| Formula | Symmetry | Case | Method | Remark | Volume [Å³/atom] | measured |
|---|---|---|---|---|---|---|
| zinc-blende SnC | F4̄3m, No. 216 | - | GGA-PBE | - | 16.7 | - |
| orthorhombic AuAg₇ | Pmm2, No. 25 | - | GGA-PBEsol | - | 16.7 | - |
| Ba3ZrTi2O9 | P4mm | - | SevenNet-l3i5 (machine-learned potential) | - | 14.0 | - |
| TiWNb5Ru7 | Amm2 | - | r²SCAN | - | 15.5 | - |
| CoNiSi4 | R-3m | +0.75% uniaxial strain along [0001] | GFN1-xTB (tight binding) | - | 14.2 | - |
| monoclinic ordered Ge₀.₅Sn₀.₅O | P2₁/m, No. 11 | - | PET-OMat-S (machine-learned potential) | - | 17.0 | - |
| GaAl6P7 | Cm | -2% biaxial strain in the (010) plane | r²SCAN | - | 20.0 | - |
| CaSrTi2O6 | P4mm | - | rigid-ion Morse (force field) | doubtful | 11.7 | - |
| Cr2WMoN4 | P3m1 | - | MACE-MPA-0 (machine-learned potential) | - | 9.3 | - |
| cubic TiGe | F4̄3m, No. 216 | - | PET-OMat-S (machine-learned potential) | - | 25.0 | - |
| monoclinic ZnCdIn₄Se₈ | C2, No. 5 | - | GGA-PBEsol | - | 27.4 | - |
| orthorhombic GeSb₂SeTe₃ | Imm2, No. 44 | - | GGA-PBEsol | - | 30.0 | - |
| Hf2ZrO6 | P-3m1 | - | r²SCAN | - | 10.8 | - |
| monoclinic PtNi₃Ge₂Si₂ | Pm, No. 6 | +2% uniaxial strain along [001] | GGA-PBEsol | - | 13.4 | - |
| trigonal ordered Ga₀.₃₇₅Al₀.₆₂₅As | P3m1, No. 156 | +2.4% biaxial strain in the (11-20) plane | r²SCAN | - | 23.6 | - |
| β-PbF₂ | - | - | GGA-PBEsol | - | 17.1 | volume = 17.38 Å³/atom (diffraction) |
| monoclinic CuSbBr₄ | P2/m, No. 10 | at 4 GPa | GGA-PBE | - | 26.6 | - |
| SnSi5Ge6 | C2 | +1% biaxial strain in the (010) plane | GFN1-xTB (tight binding) | - | 24.0 | - |
| triclinic ordered In₀.₇₅Al₀.₂₅As | P1, No. 1 | Cm order with 42% unlike pairs | PET-OMAD-S (machine-learned potential) | - | 26.8 | - |
| monoclinic ordered W₀.₂₅Mo₀.₇₅Te₂ | Pm, No. 6 | at 4 GPa | PBE+D3(BJ) | - | 22.7 | - |
| monoclinic GeHf₅N₈ | Pm, No. 6 | - | PET-MAD-S 1.6 (machine-learned potential) | - | 15.2 | - |
| orthorhombic MgZn₂Te₃ | Imm2, No. 44 | +3% biaxial strain in the (001) plane | GGA-PBE | - | 31.7 | - |
| rhombohedral AgFeOSe | R3m, No. 160 | - | PET-OMat-S (machine-learned potential) | - | 16.0 | - |
| hexagonal GeO₂ | - | - | SevenNet-l3i5 (machine-learned potential) | - | 14.4 | volume = 13.53 Å³/atom (diffraction) |